Calculated properties

## Zn5CdS4Se2 (space group P3m1), +1.6% axial strain along [1-100] at fixed cross-section
HSE06@PBE results
calculated band gap: 2.2 eV

## Ga2InN3 (space group P63mc), (0001) plane strained biaxially by -1.5%, remaining dimensions unchanged
HSE06@PBE results
calculated band gap: 1.6 eV

## lutetium tantalate (space group P-4m2), at p = 4.5 GPa
PBEsol results
remark: doubtful
calculated band gap: 2.4 eV

## GaScAs2O8 (space group P-4), with the lattice vectors of ScGaP2O8
r²SCAN results
calculated band gap: 4.9 eV

## SnS2 (space group Ibam)
GW (G0W0 from PBE) results
calculated band gap: 3.3 eV
expt.: SnS2 (P-3m1): band gap 2.28 eV (single crystal, p-type, halogen-free vapor transport, 5% excess sulfur)

## Fe2MoB4 (space group Immm), (100) plane strained biaxially by +2.25%, remaining dimensions unchanged
PBE results
calculated band gap: 0.0 eV

## B20 cobalt monosilicide, biaxially strained by +0.5% in the (111) plane
r²SCAN results
calculated band gap: 0.0 eV

## GeSi9C2 (space group Cm)
TPSS results
calculated band gap: 0.0 eV

## GaIn3Se4 (space group P3m1), biaxially strained by -1% in the (10-10) plane
PBE+D3(BJ) results
calculated band gap: 0.2 eV

## CdPTe3 (space group C2/m), biaxially strained by -3% in the (001) plane
PBEsol+D3(BJ) results
remark: doubtful: the gap is so narrow that the bands may be crossed or inverted
calculated band gap: 0.1 eV

## Zr2SnCaO6 (space group P4/mmm)
HSE06@PBE results
calculated band gap: 3.9 eV

## WNb4C5 (space group R-3m), with the lattice vectors of Zr4WC5
PBE results
calculated band gap: 0.0 eV

## dibarium silicide (space group Fm-3m), biaxially strained by -0.75% in the (001) plane
PBEsol results
calculated band gap: 0.0 eV

## Y2FeAlO6 (space group Fm-3m)
PBE results
calculated band gap: 0.0 eV

## AuCl, sheet, +0.5% biaxial strain in its plane
HSE06 results
calculated band gap: 3.5 eV

## aluminum orthophosphate (space group P21)
PBE results
calculated band gap: 5.5 eV
expt.: AlPO4 (phase not stated): optical gap 8.1 eV

## SnZrSi2O8 (space group Immm), biaxially strained by -3% in the (001) plane
HSE06@PBE results
calculated band gap: 5.1 eV

## CaAl2Si2-type Cd2BaAs2
PBE0@PBE results
remark: doubtful: differences from other cells or methods may come from unequal k-meshes, smearings or other settings
calculated band gap: 1.3 eV
expt.: band gap 0.4 eV (CaAl2Si2-type trigonal, ceramic, four-probe electrical resistivity versus temperature)

## Cd5SnS2Se4 (space group P3m1)
PBE0@PBE results
calculated band gap: 1.9 eV

## GaAlPAs (space group Pmm2)
PBE0@PBE results
calculated band gap: 2.5 eV

## Ga2CrMn (space group Fm-3m)
LDA results
calculated band gap: 0.0 eV

## AlGa2PAs2 (space group Imm2), biaxially strained by -0.5% in the (001) plane
RPBE results
calculated band gap: 1.0 eV

## Na3BN2 (space group P21/c)
HSE06@PBE results
calculated band gap: 2.9 eV

## aluminium tantalate (space group I-4m2)
HSE06 results
calculated band gap: 3.7 eV